First-principles data

HfW3B4 in Pmm2
functional: DFT-PBEsol
formation energy: -0.56 eV per atom

AuBO$_2$ in Cc
functional: DFT-r2SCAN
formation energy: -1.48 eV per atom

HfPd6Zn in P4/mmm
functional: DFT-HSE06
formation energy: -0.77 eV per atom

Cs4Mg2SnSi in Amm2
functional: SCAN
remark: doubtful: it includes the strain energy of another functional's geometry
formation energy: -0.11 eV per atom

AlB2-type CaSi2 in P6/mmm
functional: r2SCAN-L
formation energy: -0.29 eV per atom
experiment: CaSi2 (R-3m): formation enthalpy -113 kJ/mol, or -0.392 eV per atom (give or take 0.017, at 298 K, from vapour pressures by Knudsen effusion)

Sr2Ge4Te5S in C2/m
functional: DFT (LDA)
formation energy: -0.62 eV per atom

B$_8$P$_5$Sb$_3$ in Pm
functional: PET-OMAD-S (machine-learned potential)
formation energy: -0.03 eV per atom

Ge$_7$S$_3$Se$_4$ in R3m
functional: DFT-PBEsol
formation energy: -0.26 eV per atom